| Compound | Space group | System | experiment | Functional | Atomic volume [Å^3/atom] |
|---|---|---|---|---|---|
| tantalum carbide | P6₃/mmc, no. 194 | initially NiAs-type | TaC (Fm-3m): volume = 11.04 Å³/atom (diffraction) | PET-OMat-S (machine-learned potential) | 12 |
| PbNdV₂O₅ | P4/mmm, no. 123 | - | - | DFT (PBEsol) | 12 |
| silver gallium selenide | Ama2, no. 40 | - | AgGaSe2 (I-42d): volume = 24.42 Å³/atom (diffraction) | PET-OMat-S (machine-learned potential) | 26 |
| TlIn₂ | P6/mmm, no. 191 | - | - | DFT (r2SCAN) | 28 |
| Pd₅Hg | P3m1, no. 156 | - | - | SevenNet-0 (machine-learned potential) | 16 |
| W₂MoO₉ | Cmmm, no. 65 | +0.75% isotropic strain within the (001) plane | - | PET-OMAD-S (machine-learned potential) | 15 |
| Ba₄HfZrTi₂O₁₂ | Amm2, no. 38 | - | - | PET-OMat-S (machine-learned potential) | 14 |
| In6Ga2Te7S | Amm2 | +2% uniaxial strain along [100] | - | DFT (PBE) | 32 |